C24H15NF6O8S8 (space group P-1) by DFT-LDA -> mean atomic volume 9.7 Å^3/atom
Sn3Cu7Pd2 (space group Imm2, no. 44) by MACE-MPA-0 (machine-learned potential) -> mean atomic volume 14.8 Å^3/atom
C20H20F6O4PS12 (space group P-1), at 6 GPa by rVV10 -> mean atomic volume 9.6 Å^3/atom [experiment: C20H20F6O4PS12 (P-1) at ambient pressure: volume = 12.20 Å³/atom (293 K, diffraction)]
W2SO5 (space group P4mm, no. 99) by TM (remark: doubtful: it relaxed to a cell whose proportions differ from the given one's by over 8%) -> mean atomic volume 17.6 Å^3/atom